At the PBE level, Hg(In) in In2MnFeO6 (P-6m2) (substitution level 1/6) (remark: not the ground state) shows a density of states within about 0.4 eV of the Fermi energy of 0.318 states/eV per atom, a spin polarization near E_F of 1.78 %, a M_tot per cell of 23.62 μB and a largest atomic spin magnetic moment of 3.090 μB. According to r2SCAN, ScBi2FeO6 (R3) (remark: not the ground state) has a computed widest band gap in the vicinity of the Fermi level of 1.962 eV and a computed HOMO-LUMO gap of 1.962 eV. According to MACE-MPA-0 (machine-learned potential), Ti2CoAl3 (P4mm) has an E_f of -0.3 eV/atom. According to r2SCAN, a neutral Ag-on-Mo antisite (14-fold site) in Mo3Ag (P2/m) (24-atom cell) has a density of states within about 0.4 eV of the Fermi energy of 0.707 states/eV per atom. According to PBE, the (010) surface of α-PbO2-type GeO2 (Pbcn) (13.5 Å film) has a CBM depth below vacuum of 6.4 eV. At the r2SCAN level, In2GaPAs2 (11-20) (P3m1) (6.3 Å thick layer) shows a valence band maximum below the vacuum level of 5.3 eV. According to revPBE, In4NSb3 (Amm2) has a density of states within about 0.4 eV of the Fermi energy of 0.302 states/eV per atom. According to PBE, V(Cd)× (site 3 of 4) in Cd4Zn4STe7 (P1) (32-atom supercell) has a computed widest band gap in the vicinity of the Fermi level of 0.789 eV and a computed HOMO-LUMO gap of 0.000 eV. According to PET-MAD-S 1.6 (machine-learned potential), V(Se)× (site 2 of 6) in InGaAl2Se6 (P1) (30-atom supercell, referenced to the pure elements) has a defect formation energy of 1.8 eV. At the r2SCAN level, AgSbS3 (C2/m) shows a CBM effective mass of 0.27 m_0. According to rev-vdW-DF2, Br(Se) (next to 3 Pt) in HfPtSe4 (P-3m1) (substitution level 1/16) has a length of lattice vector a of 3.735 angstrom, a unit-cell parameter c of 11.56 angstrom, a mean distance between the dopant and its 3 nearest neighbours of 2.651 angstrom and a ΔV/V (per-atom volumes) of 0.380 %. According to WC, As(Si) (next to 6 Li, 1 Si and 3 Zn) in Li2ZnSi3 (Cm) (substitution level 1/12) has a density of states within about 0.4 eV of the Fermi energy of 0.204 states/eV per atom. At the optB88-vdW level, a two-dimensional (2D) nanosheet of HfSSe (P2/m) (2-layer slab) shows a computed minimum direct band gap of 0.832 eV. According to PBE, Ga4AsPSb2 (Pm) has a ρ of 5.033 g/cc, an average nearest-neighbour interatomic distance of 2.496 angstrom, a length of lattice vector a of 6.872 angstrom, a cell parameter along the b axis of 4.174 angstrom, a unit-cell parameter c of 7.226 angstrom and a β angle of the conventional unit cell of 90.03 degrees. At the MACE-MPA-0 (machine-learned potential) level, Pt2Co5Ni (Immm) shows a compression modulus of 220 GPa. According to PBE, ScAuGe (F-43m) has an E_f of -0.7 eV/atom. According to PBE, Ag2CdSn (010) (P21/m) (4.8 Å thick layer) has a γ_surf of 0.5 J m⁻². According to PBE, the (010) surface of FeCoB2 (Pmc21) (3.9 Å film) has a magnetic moment per atom of 0.8 Bohr magnetons per atom. According to MACE-MPA-0 (machine-learned potential), Te(I) (site 1 of 2) in Sc8P3I3 (P-1) (substitution level 1/6) has a ΔE_sub of -0.8 eV. At the SevenNet-l3i5 (machine-learned potential) level, Ca(Rb) in RbZn4As3 (P4/mmm) (substitution level 1/4) shows a ΔE_sub of -0.5 eV. According to PBE, a neutral W vacancy in WN (P-3m1) (36-atom cell, W-rich) (remark: doubtful: it includes the strain energy of another functional's geometry) has a defect formation energy of -1.2 eV. At the PBE level, titanium orthosilicate (010) (Cmmm) (12.7 Å thick layer) shows an average nearest-neighbour interatomic distance of 1.825 angstrom, a distance between the top and bottom atomic planes of the slab of 12.12 angstrom and a shortest interatomic distance d_min of 1.714 angstrom. At the MACE-MPA-0 (machine-learned potential) level, ZnIn3Al6 (P1) shows a V/N of 20 Å³ per atom. According to PBE, PtSn4 (110) (Ccce) (11.2 Å thick layer) has a WF of 4.1 eV. When PtSn4 (orthorhombic PtSn4, Ccce) is measured, the work function is 4.7 eV (film, (010) face, photoemission secondary electron cut-off). According to r2SCAN+rVV10, VNbO4 (110) (I41md) (4.7 Å thick layer) has a magnetic moment per atom of 0.3 Bohr magnetons per atom. At the LAK level, Bi(Ge) in β-germanium nitride (substitution level 1/12) (remark: doubtful: the moment doesn't fit the electron count, so bands are partly filled on this k-mesh) shows a computed widest band gap in the vicinity of the Fermi level of 0.865 eV and a computed HOMO-LUMO gap of 0.000 eV. According to PET-OMat-S (machine-learned potential), Ni2PdSb4 (001) (C2/m) (5.3 Å thick layer) has a γ_surf of 0.3 J m⁻². According to PBEsol, the (010) surface of HfWO4 (Cmmm) (10.4 Å film) has an average nearest-neighbour interatomic distance of 1.984 angstrom, a distance between the top and bottom atomic planes of the slab of 9.486 angstrom and a shortest interatomic distance d_min of 1.907 angstrom. According to WC, BaCa2As2 (100) (Cmc21) (6.9 Å thick layer) has a CBM depth below vacuum of 2.7 eV. At the HSE06 level, AgInI4 (P2/m) shows a computed band gap E_g of 1.3 eV. According to PBEsol, a neutral Te-on-Hg antisite in Cd2HgS2Te (P3m1) (24-atom cell) has an average outward breathing displacement of the defect's nearest neighbours of 0.229 angstrom and a largest host-atom relaxation distance of 1.448 angstrom. According to PET-OMAD-S (machine-learned potential), the (100) surface of CoNiSi2 (Pmn21) (7.9 Å film) has a γ_surf of 2.3 J m⁻².